Computed values

Within r2SCAN, NiCuTe [F-43m] (under 10 GPa pressure) is found to have a volume of 15 Å³ per atom.

Sn2S3Se [P-1] (+1.6% biaxial strain in the (100) plane) was studied in PBE0, where its computed smallest direct gap equals 2.289 eV.

MgCdZn2S4 [Cm] was studied in HSEsol, where its longitudinal speed of sound in a polycrystal equals 5.243 km/s, its transverse speed of sound in a polycrystal equals 2.593 km/s and its elastic Debye temperature equals 312.8 K.

CrMn2Ga [Fm-3m] (+2.4% biaxial strain in the (001) plane) was studied in r2SCAN (remark: doubtful: the run may have ended in a false, metastable or unconverged electronic or spin state; without LO-TO splitting), where its top optical phonon equals 248 cm⁻¹.

Within PBEsol, TiCo2Al2 [I4/mmm] (at 4 GPa) is found to have a lowest optical phonon at the zone centre (negative if imaginary) of 169.0 cm⁻¹.

SrAg6F8 [R-3] (-3% uniaxial deformation along [1-100]) was studied in PBEsol (remark: doubtful), where its static permittivity equals 12.

Within PET-MAD-S 1.6 (machine-learned potential), Nb2AlC [R-3m] (+3% biaxial strain in (0001), no Poisson relaxation) (remark: without LO-TO splitting) is found to have a top optical phonon of 598 cm⁻¹.

Within MACE-MPA-0 (machine-learned potential), CuInTe2 [R3m] is found to have a volume of 31 Å³ per atom. In the lab, CuInTe2 (I-42d) shows a volume of 29.33 Å³/atom (diffraction).

KLiZnTe2 [P3m1] was studied in LDA+U, where its volume equals 27 Å³ per atom.

MgCdSSe [P3m1] (-0.5% (0001) biaxial strain) was studied in r2SCAN, where its lattice constant a equals 4.152 Å, its lattice constant c equals 6.846 Å, its density equals 4.025 g/cm³, its mean distance to the nearest neighbour equals 2.526 Å, its shortest distance from Se to its first shell of neighbours equals 2.577 Å and its longest distance from Se to its first shell of neighbours equals 2.615 Å.

Sn2S2SeTe [P3m1] (+0.5% uniaxial deformation along [1-100]) was studied in r²SCAN+D3(BJ) (remark: without LO-TO splitting), where its top optical phonon equals 315 cm⁻¹.

Within PBEsol, Zr2AuP [Amm2] is found to have a bulk modulus of 156 GPa.

SrIr3B2 [P6/mmm] was studied in PBEsol, where its energy of formation equals -0.5 eV per atom.

Within PBEsol, zincblende magnesium selenide [F-43m] (+0.75% (111) biaxial strain) (remark: without LO-TO splitting) is found to have a top optical phonon of 268 cm⁻¹.

Within r²SCAN+D3(BJ), bulk Janus 3R-MoSSe (+1.5% (0001) biaxial strain) is found to have a lattice constant a of 3.286 Å, a lattice constant c of 18.75 Å, a density of 5.881 g/cm³, a mean distance to the nearest neighbour of 2.457 Å, a shortest distance from Se to its first shell of neighbours of 2.531 Å and a longest distance from Se to its first shell of neighbours of 2.531 Å.

Within r2SCAN, Sn2SiC [P3m1] is found to have a volume of 20 Å³ per atom.